First-principles data

At the PET-OMAD-S+D3(BJ) (machine-learned potential) level, SrTiO3 in P4/mbm (-1.6% biaxial strain in the (110) plane) shows a total energy per atom referenced to zero strain of 7.725 meV/atom and an avg. in-plane stress (+ = tension) of -6.942 GPa.

At the DFT-r2SCAN level, B1 cadmium(II) telluride (remark: doubtful: it includes the strain energy of another functional's geometry) shows a ΔH_f of -0.38 eV per atom. Experiment gives CdTe (zincblende, F-43m) a formation enthalpy of -22.1 kcal/mol, or -0.479 eV/atom.

At the PET-OMat-S (machine-learned potential) level, ScGa2AlN4 in P3m1 (+1.2% biaxial strain in the (0001) plane) shows a mean atomic volume of 12.4 A^3/atom.

At the HSE06@PBE level, Cd2MgS3 in No. 156 (+3.6% biaxial strain in the (0001) plane) shows a computed band gap E_g of 2.33 eV.

According to DFT-PBEsol, Bi4Se3Te3 in No. 5 has a mean radius of the first coordination shell around the bismuth site of 2.946 Å.

At the HSE06@PBE level, diniobium pentoxide in No. 139 shows a computed band gap E_g of 2.91 eV. Experimentally, Nb2O5 (phase not stated) has a band gap of 3.48 eV.

According to DFT-HSE06, a 2D sheet of HfSTe (+0.5% biaxial strain in its plane) has a computed band gap E_g of 0.24 eV.

At the PET-OMat-S (machine-learned potential) level, GeSi4C4Sn in No. 44 (+1.5% biaxial strain in the (001) plane) shows a mean atomic volume of 13.5 A^3/atom.

At the DFT (LDA) level, hexagonal GaTe in P63/mmc (remark: doubtful) shows an electronic DOS in a window of about ±0.2 eV centered on the Fermi energy of 0.024 states/eV per atom.

At the DFT (LDA) level, CaCNi3 in No. 221 shows a mean atomic volume of 11.5 A^3/atom.

According to GFN1-xTB (tight binding), zinc-blende gallium mononitride in No. 216 (+1% uniaxial strain along [111]) (remark: without LO-TO splitting) has a top zone-centre optical mode of 408 1/cm. In the lab, unstrained GaN (F-43m) shows a highest zone-centre phonon of 552 cm⁻¹.

According to DFT-r2SCAN, IrCoGeSi in No. 4 (+2% uniaxial strain along [001]) has a total energy per atom referenced to zero strain of 1.165 meV/atom and an applied uniaxial stress (σ > 0 for tension) of 1.436 GPa.

At the PET-OMat-S (machine-learned potential) level, CoPt2NiAl4 in No. 107 (+2% biaxial strain in the (001) plane, other dimensions held) shows a total energy per atom referenced to zero strain of 9.866 meV/atom and an avg. in-plane stress (+ = tension) of 5.654 GPa.

At the PET-OMat-S (machine-learned potential) level, wurtzite aluminium arsenide in No. 186 shows a ΔH_f of -0.48 eV per atom. Experiment gives AlAs (F-43m) a formation enthalpy of -27.8 kcal/mol (298 K).

At the DFT (LDA) level, a 2D sheet of TiPt2S2Se4 (+2% uniaxial strain along a shortest lattice vector) (remark: doubtful: the k-points may have missed a band edge, or a crossing of bands) shows an electron effective mass of 1.06 mₑ.

According to DFT-PBE, SnO2 in C2/c has a smallest separation between any tin atom and another atom of 1.947 Å.

According to DFT-r2SCAN, W3Co8Al in R3m has a net spin moment of 1.09 μB/atom.

At the GW (G₀W₀@PBE) level, ScInGa2O6 in P-3m1 (-3% biaxial strain in the (10-10) plane) shows a computed minimum direct band gap of 4.072 eV.

At the DFT-HSE06 level, BaSrZrTiO6 in No. 25 (-2.4% uniaxial strain along [001], other dimensions held) shows a computed minimum direct band gap of 3.919 eV.

At the DFT (LDA) level, NiSn in Pm-3m shows a mean atomic volume of 15.1 A^3/atom. Experimentally, NiSn (P63/mmc) has a volume of 18.18 Å³/atom (diffraction).

According to DFT-PBE, InGaTeSe in No. 46 (remark: doubtful: it includes the strain energy of another functional's geometry) has a ΔH_f of -0.38 eV per atom.

According to DFT-PBEsol, LaYH2O4 in No. 6 has a lattice constant a of 4.341 Å, a cell parameter along the b axis of 3.742 Å, a lattice constant c of 6.159 Å, a calculated density of 5.134 g cm⁻³, a mean distance to the closest neighbouring atom of 1.639 Å and a cell angle beta (conventional cell) of 108.2 °.

At the MACE-MPA-0 (machine-learned potential) level, Li2NbSbO6 in R3 shows a ΔH_f of -2.19 eV per atom.

At the DFT-PBE level, Sc2BiAlO6 in No. 146 shows a computed minimum direct band gap of 2.634 eV.